DFT results

rVV10 gives TaMo4Se10 [P1] a volume per atom of 21.4 Å^3/atom.

PET-OMat-S (machine-learned potential) gives Pb₄ZnCdSn₂Te₈ [I4/mmm] a volume per atom of 33.2 Å^3/atom.

PET-OMAD-S (machine-learned potential) predicts that Ti₃Au₃Zn₃AlGa₂ [P-1] has a volume per atom of 15.3 Å^3/atom.

HSE predicts that CuAgAl₂S₃Te [P1] has a volume per atom of 22.0 Å^3/atom.

N12 predicts that Hg₂Zn₂S₂TeSe [Cm] has a volume per atom of 25.2 Å^3/atom.

EAM (force field) predicts that intermetallic Ni₅Al [P-62m] has a volume per atom of 10.9 Å^3/atom.

LDA predicts that Tl₃GaS₄ (thallium gallium sulfide) [I422] has a volume per atom of 22.8 Å^3/atom.

r2SCAN+rVV10 predicts that intermetallic PdRhAg [P2/m] has a volume per atom of 15.0 Å^3/atom.

GGA-PBEsol predicts that intermetallic LaAg₂Zn₂ [I4/mmm] has a volume per atom of 20.1 Å^3/atom.

vdW-DF3-opt2 predicts that intermetallic TiNi₄ [I4/m] has a volume per atom of 11.3 Å^3/atom.

r²SCAN predicts that intermetallic In₅Bi [R32] has a volume per atom of 27.7 Å^3/atom.

PET-OMAD-S (machine-learned potential) gives Sc2Te3 [Fddd] a volume per atom of 28.5 Å^3/atom. Experiment gives it a volume of 29.41 Å³/atom (298 K, diffraction).

r2SCAN+rVV10 gives Ta3Ni2 [I4/mmm] a volume per atom of 14.9 Å^3/atom.

SevenNet-0+D3(BJ) (machine-learned potential) gives dipotassium oxide [P-3m1] (remark: doubtful: it relaxed to a cell whose proportions differ from the given one's by over 8%) a volume per atom of 30.7 Å^3/atom. When K2O (Fm-3m) is measured, the volume is 22.22 Å³/atom (diffraction).

r2SCAN+SOC predicts that WAlGe (tungsten aluminum germanide) [I4mm] has a volume per atom of 15.0 Å^3/atom.

GFN1-xTB (tight binding) gives intermetallic IrCu₆ [P-1] a volume per atom of 14.1 Å^3/atom.